Simulation summary

SrAg2Zn (R3m) was studied in LDA, where its volume equals 22.7 Å³ per atom.
Experiment gives CoB (Pnma) a volume of 7.86 Å³/atom (diffraction). Within PBEsol, CoB (Cmcm) is found to have a volume of 7.6 Å³ per atom.
Within r²SCAN+D3(BJ)-ATM, V5W4Ru (P4/mmm) is found to have a volume of 14.1 Å³ per atom.
Measurements on YAsO4 (I41/amd) find a volume of 12.40 Å³/atom (diffraction). Within MACE-MPA-0 (machine-learned potential), YAsO4 (P6222) is found to have a volume of 23.6 Å³ per atom.
Within PBEsol, LiNbO3-type ZnTiO3 is found to have a volume of 10.2 Å³ per atom.
Within MACE-MPA-0 (machine-learned potential), NbCoPtAl (F222) is found to have a volume of 14.5 Å³ per atom.
Within HSE06, Ru4NiAl4Ge (Cm) is found to have a volume of 12.9 Å³ per atom.
Within r2SCAN, Ti3Pd5 (P4/mmm) is found to have a volume of 15.4 Å³ per atom.